First-principles data

WMg<sub>2</sub>O<sub>5</sub> in Cmcm, no. 63 by rMS-RPBEl → volume 12.4 Å³/atom
AlAgRb<sub>2</sub>I<sub>6</sub> in Fm-3m, no. 225 by DFT-PBEsol → volume 37.1 Å³/atom
RuSrO<sub>4</sub>F in C2/m, no. 12 by DFT-PBEsol → density of states within about 0.4 eV of the Fermi level 0.501 states/eV per atom, spin polarisation near the Fermi level 43.40 %, shear modulus (Hill average) 6.72 GPa, Young's modulus (Hill average) 18.70 GPa, largest spin moment on one atom 0.403 μB, Poisson's ratio (Hill average) 0.391
Pt<sub>2</sub>NbZn in P4/mmm, no. 123 by DFT (LDA) → lowest optical phonon at the zone centre (negative if imaginary) 93.05 cm⁻¹
ZnAgZr<sub>4</sub> in P4/mmm, no. 123 by TPSS (remark: doubtful: it includes the strain energy of another functional's geometry) → formation energy -0.15 eV/atom
wurtzite mercury sulfide by PET-MAD-S 1.6+D3(BJ) (machine-learned potential) → volume 25.7 Å³/atom; vs experiment: HgS (F-43m): volume 25.05 Å³/atom (diffraction)
Al<sub>2</sub>Ag<sub>2</sub>SO<sub>3</sub> in Pc, no. 7 by MACE-MPA-0 (machine-learned potential) → transverse speed of sound in a polycrystal 2.237 km/s, elastic Debye temperature 303.7 K
CaIn2O4 in Fd-3m by DFT-HSE06 → theoretical band gap 3.56 eV; vs experiment: CaIn2O4 (orthorhombic, Pnma): band gap 3.88 eV (powder, diffuse reflectance)
ZrTi4VN6 in R3 by DFT-HSE06 → formation energy -1.60 eV/atom
β-tungsten, +1.5% (001) biaxial strain, out-of-plane dimension fixed by mBEEF → density of states within about 0.2 eV of the Fermi level 0.302 states/eV per atom, energy relative to the unstrained cell 16.71 meV/atom, mean in-plane stress, positive in tension 11.29 GPa
InSb (indium antimonide) by DFT (LDA) → volume 33.5 Å³/atom; vs experiment: volume 34.12 Å³/atom (diffraction)
CdCaBaSe<sub>3</sub> in Cmcm, no. 63 by SevenNet-l3i5 (machine-learned potential) → formation energy -1.54 eV/atom